Computed values

[DFT-PBE] V2AuAl4 (Cmcm): volume per atom = 15.3 Å3/atom
[DFT-PBE] ZnAl (Cm), -0.5% biaxial strain parallel to (001): volume per atom = 15.8 Å3/atom
[DFT-PBE] Sc3InAlN5 (R3m), under uniaxial strain of -1% in the [1-100] direction: volume per atom = 11.2 Å3/atom
[PET-MAD-S 1.6 (machine-learned potential)] PbZnSeTe (R3m): volume per atom = 33.8 Å3/atom
[DFT-PBEsol] Hf3MoN4 (Cmmm): volume per atom = 11.0 Å3/atom
[DFT-PBEsol] RhCu (P-6m2): volume per atom = 12.7 Å3/atom
[PET-OMat-S (machine-learned potential)] MnFeAgGe (F-43m): volume per atom = 14.5 Å3/atom
[PBE+U] Mg2Fe9ZnO16 (C222): volume per atom = 11.2 Å3/atom
[PET-OMAD-S (machine-learned potential)] Zr5Sn3Se (P63/mcm): volume per atom = 21.0 Å3/atom
[PET-OMat-S (machine-learned potential)] Ti5Co11 (P4mm), -0.8% biaxial strain parallel to (100): volume per atom = 11.9 Å3/atom
[GFN1-xTB (tight binding)] TiMo2PtS8 (P3m1), -1% biaxial strain parallel to (0001) (remark: doubtful: it relaxed to a cell whose proportions differ from the given one's by over 8%): volume per atom = 17.1 Å3/atom
[PBE+D3(BJ)] trigonal Te (P3_121), -0.8% biaxial strain parallel to (0001): volume per atom = 31.4 Å3/atom [lab value: unstrained Te (P3121): volume = 33.94 Å³/atom (diffraction)]
[GFN1-xTB (tight binding)] SiGe (Cm): volume per atom = 23.1 Å3/atom
[SevenNet-l3i5 (machine-learned potential)] CdHgSe2 (P4/mmm), initial space group Amm2: volume per atom = 24.2 Å3/atom
[MACE-MPA-0 (machine-learned potential)] InGa3N4 (P3m1), under uniaxial strain of -2.4% in the [0001] direction: volume per atom = 12.5 Å3/atom
[PET-OMat-S (machine-learned potential)] V2SeS (P-6m2): volume per atom = 14.5 Å3/atom
[PW91] MoSn3S8 (R-3m): volume per atom = 24.4 Å3/atom
[MACE-MPA-0 (machine-learned potential)] AuCuSn2 (Pnnm), under uniaxial strain of -2% in the [010] direction: volume per atom = 21.6 Å3/atom
[DFT-r2SCAN] NbCoCu (Imma), -1.2% uniaxial strain along [001]: volume per atom = 13.3 Å3/atom
[DFT-PBEsol] La2TiFeO6 (Fm-3m): volume per atom = 11.9 Å3/atom
[DFT-PBE] MgCu2Te2 (P-4m2): volume per atom = 24.4 Å3/atom
[DFT-PBE] BaSrHfZrO6 (F-43m), +1% biaxial strain parallel to (001): volume per atom = 14.9 Å3/atom
[DFT-PBE] A15 Nb3Sb: volume per atom = 18.5 Å3/atom [lab value: volume = 18.24 Å³/atom (diffraction)]
[PBE+D3(BJ)] TaReSe4 (P-6m2), under 0.5 GPa pressure: volume per atom = 20.1 Å3/atom
[GFN1-xTB (tight binding)] CSi5 (P3m1): volume per atom = 18.3 Å3/atom
[DFT-PBEsol] CsMoH3 (Pm-3m) (remark: doubtful): volume per atom = 13.8 Å3/atom
[DFT-PBE] rammelsbergite (NiAs2) (Pnnm): volume per atom = 16.7 Å3/atom [lab value: volume = 16.29 Å³/atom (diffraction)]
[PBE+D3(BJ)] NbWMo2S8 (Cm), at 4.5 GPa: volume per atom = 16.5 Å3/atom
[DFT-PBE] Hf2WMoN4 (C2/m), under 1.5 GPa pressure: volume per atom = 10.8 Å3/atom
[DFT-PBE] BaY2CuO5 (Immm): volume per atom = 14.2 Å3/atom [lab value: BaY2CuO5 (Pnma): volume = 13.64 Å³/atom (293 K, diffraction)]
[PET-OMat-S (machine-learned potential)] HfZrNi2Si4 (Pm): volume per atom = 14.3 Å3/atom
[r2SCAN+D3(BJ)] Al2B4N5P (P3m1): volume per atom = 12.1 Å3/atom